Calculated properties

Compound	Space group	Case	Method	Result	lab value
Cr1 N2 Na1	I$\bar{4}$2d	-	r²SCAN+rVV10	net magnetic moment 0.25 μB per atom	-
Co3 Mn1 Y2	C2/c	-	r2SCAN meta-GGA	formation energy -0.10 eV per atom	-
Al2CrO4	Imma	-	r2SCAN meta-GGA	largest atomic moment 3.00 μB; magnetisation 0.00 T; lead of parallel spins over the best other order -143.3 meV per magnetic atom	-
Ir2 Pb1 Se3	P2$_{1}$	-	r²SCAN+rVV10	density 11.77 g/cm³; energy above competing phases 173 meV/atom; cohesive energy 4.66 eV/atom; states at Fermi level 0.22 per eV per atom	-
Al3 Fe4 W1	Im$\bar{3}$m	-	r2SCAN meta-GGA	formation energy -0.11 eV per atom	-
EuPdZn	Pnma	-	r2SCAN meta-GGA	density 8.55 g/cm³; energy above competing phases -34 meV/atom; cohesive energy 3.24 eV/atom; states at Fermi level 0.57 per eV per atom	-
Bi1 Cs1 K2	Fm$\bar{3}$m	start: HSE06	G0W0@HSE06	least direct gap by G0W0 from HSE06 1.57 eV; excess of the least direct gap over the band gap by G0W0 from HSE06 0.00 eV	-
Co1 F3	C2/c	-	r²SCANh	volume 12.0 Å³ per atom	Co1 F3 (R-3c): volume = 12.09 Å³/atom (diffraction)
F4 Li1 Mn1	P2$_{1}$/c	-	HSE06 hybrid DFT	calculated least direct gap 4.45 eV	-
Ag1 O2 Y1	P6$_{3}$/mmc	-	r2SCAN meta-GGA	density 5.76 g/cm³; cohesive energy 5.64 eV/atom	-
Fe1 Li1 Se2	Pc	-	HSE06 hybrid DFT	calculated least direct gap 1.56 eV	-
SrCuPt2O6	Cmmm	-	r2SCAN meta-GGA	net magnetic moment 0.00 μB per atom	-
K1 O5 V4	P1	-	r²SCAN+U	density 4.86 g/cm³; energy above competing phases 32 meV/atom	-
Br3 Cs1 Sr1	Pnma	-	DFT (PBE)	density 3.61 g/cm³; energy above competing phases -27 meV/atom; cohesive energy 3.34 eV/atom	-
Cu1 F4 H2	P2$_{1}$/c	-	DFT (PBEsol)	width of the frontier d band 1.15 eV; strongest hopping in the frontier d bands 0.147 eV; dimensions in which the strong hoppings join the ions 2; spread of the frontier d orbitals' levels 0.00 eV	-
Co2 Ge1	Pnma	-	DFT (PBE)	formation energy -0.13 eV per atom	-